hexagonal ZnK2Ge3 [P6/mmm]; r2SCAN; modulus of rigidity 24 GPa; Young's modulus E 59 GPa
cubic Pt2Sc [Fd-3m]; r2SCAN; net spin moment 0.00 μB per atom
triclinic zinc disulfate (ZnS2O7) [P-1]; r2SCAN; net spin moment 0.00 μB per atom
rhombohedral Mo3V [R-3m], spin-unpolarized; r2SCAN; bulk modulus 256 GPa
orthorhombic RuAsS [Fdd2]; r2SCAN; formation energy from the elements -0.58 eV/atom
Rb2LiInBr6 [Fm-3m]; r2SCAN+rVV10; formation energy from the elements -1.57 eV/atom
rhombohedral Ca2SbF4 [R-3m]; r2SCAN; calculated Eg^dir 2.09 eV
tetragonal Th5O8Se2 [I4/mmm]; r2SCAN; average volume per atom 16.5 Å^3/atom
trilayer nickelate La438; r2SCAN+rVV10 (remark: the magnetic order is undecided); net spin moment 0.04 μB per atom
rhombohedral SnAs2S [R3m]; r2SCAN+rVV10; average volume per atom 23.9 Å^3/atom
tetragonal TiAlCsS4 [I-4]; r2SCANh; calculated energy band gap 2.92 eV
orthorhombic BiCu3O8Se2Cl [Pmmn]; r2SCAN+rVV10 (remark: the magnetic order is undecided); maximum on-site magnetic moment 0.68 μ_B; magnetization 0.16 T; energetic preference for ferromagnetism over the lowest-lying alternative ordering 0.0 meV per magnetic atom
Hf3(BO3)4 [R32]; PBE; average volume per atom 12.5 Å^3/atom
monoclinic TaZnO3F [P2_1]; r2SCAN+rVV10; ρ 7.48 g/cc; signed distance to the hull of all other phases (positive above) 26 meV atom⁻¹; cohesion energy 6.00 eV/atom
trigonal Si6C8N3F15 [P-3]; r2SCAN+rVV10; formation energy from the elements -2.21 eV/atom
CsCrO3F [P-1]; r2SCAN; average volume per atom 19.4 Å^3/atom
RhPd7Se [Amm2]; PBE; ρ 10.77 g/cc; signed distance to the hull of all other phases (positive above) 52 meV atom⁻¹; cohesion energy 3.85 eV/atom; DOS at EF 1.41 per eV per atom
Pd2SeS3 [P1]; r2SCAN; electronic contribution to the dielectric constant from r2SCAN 12.02
NaTlIn2Se4 [P-6m2]; r2SCAN+rVV10; average volume per atom 25.3 Å^3/atom
rhombohedral GaMnFe2 [R-3m]; r2SCAN; ρ 7.68 g/cc; signed distance to the hull of all other phases (positive above) 68 meV atom⁻¹; cohesion energy 3.92 eV/atom; DOS at EF 0.78 per eV per atom
orthorhombic Sc2Se2IBr [Pmm2]; r2SCAN+rVV10; formation energy from the elements -1.85 eV/atom
rhombohedral Cu3K3P2 [R-3m]; HSE06; calculated energy band gap 2.07 eV
triclinic ZrAgF6 [P-1]; PBEsol; bandwidth W of the frontier d states 0.50 eV; largest transfer integral within the frontier d-band manifold 0.049 eV; frontier d-level spread 0.00 eV
orthorhombic AgCsF5 [Cmmm]; r2SCAN; average volume per atom 18.0 Å^3/atom
tetragonal MnSbO4 [I4_1md]; r2SCAN; average volume per atom 11.0 Å^3/atom
rhombohedral calcium stannate (CaSnO3) [R-3]; PBE; calculated energy band gap 2.94 eV; vs measured: band gap = 4.4 eV (powder, optical absorption)
cubic VFe2Si [Fm-3m]; r2SCAN; average volume per atom 11.2 Å^3/atom; vs measured: volume = 11.15 Å³/atom (diffraction)
hexagonal BaLiSb [P-62m]; HSEsol; net spin moment 0.00 μB per atom
cubic lithium hexahydridoplatinate(IV) (Li2PtH6) [Fm-3m]; r2SCAN; ρ 4.77 g/cc; signed distance to the hull of all other phases (positive above) -44 meV atom⁻¹; cohesion energy 2.96 eV/atom
cubic Cs2SbBr6 [Fm-3m]; r2SCAN+rVV10; ρ 4.60 g/cc; signed distance to the hull of all other phases (positive above) -32 meV atom⁻¹; cohesion energy 2.80 eV/atom; DOS at EF 0.38 per eV per atom
tetragonal Pd4Se [P-42_1c]; r2SCAN; bulk modulus 149 GPa
RbNaCoO3 [P21/m]; r2SCAN+U; formation energy from the elements -1.35 eV/atom